Calculated properties

Experiment gives LiI (Fm-3m) a volume of 27.00 Å³/atom (diffraction). At the HSE06+D3 level, LiI [P-3m1] shows an atomic volume of 32.5 A^3/atom.
At the Stillinger-Weber (force field) level, ordered HgS₀.₆Te₀.₄ [Imm2] shows a bulk modulus B_0 of 55 GPa.
At the PBEsol level, ordered Ge₀.₅Si₀.₅O₂ [Cmmm] shows an E_f of -2.24 eV/atom.
At the r2SCAN level, ZrTaTiSi6 [P2] shows an E_f of -0.48 eV/atom.
At the HSE03 level, Hf₂S [P6₃/mmc] (remark: doubtful) shows a DOS near E_F (about ±0.2 eV) of 0.375 states/eV per atom.
According to r2SCAN, ordered Mg₀.₅Cd₀.₂₅Zn₀.₂₅O [P-4m2] (under 2 GPa pressure) has a lattice thermal conductivity (κ_xx + κ_yy + κ_zz)/3 at 300 K of 22.87 W m-1 K-1, a κ_L (⊥ c, 300 K) of 29.08 W m-1 K-1, a c-axis κ_lat at 300 K of 10.44 W m-1 K-1 and an isotopically pure lattice thermal conductivity κ_pure at 300 K, averaged over x, y and z of 24.37 W m-1 K-1.
At the OFR2 level, AlWNb [Imma] shows a DOS near E_F (about ±0.2 eV) of 0.641 states/eV per atom.
At the HISS level, Cu2ZnSnSeSTe2 [Cm] (remark: doubtful) shows a calculated band gap of 0.82 eV.
At the r2SCAN level, GaPt₂Hf [P6₃/mmc] ((11-20) in-plane biaxial strain of -0.75%) shows a (11-20) out-of-plane strain of 0.714 %.
According to MGGAC, Mo₂AgLaO₈ [I-4] has a calculated band gap of 2.80 eV.
According to HSE06, CuSrLiF₆ [P312] has an atomic volume of 13.3 A^3/atom.
According to MACE-MPA-0+D3(BJ) (machine-learned potential), AgLuBa₂O₄ [P4/mmm] has an atomic volume of 19.3 A^3/atom.
According to PBEsol, ZnNi₂V [P4/mmm] has an electrical resistivity at 300 K of 12.1 μΩ·cm.
According to r²SCAN+SOC, ZrAgPdAl [F-43m] has a DOS near E_F (about ±0.2 eV) of 0.385 states/eV per atom and a mean Fermi speed of 4.940 10⁵ m/s.
According to TASK, InAg₂PdCo [P3m1] (+2.4% biaxial strain parallel to (0001), zero out-of-plane strain) has a DOS near E_F (about ±0.2 eV) of 0.495 states/eV per atom, a spin polarization P close to the Fermi level of -30.81 % and a maximum atom-resolved spin moment of 2.218 Bohr magnetons.
At the M06-SX level, TaCoSi [F-43m] shows a calculated band gap of 1.97 eV.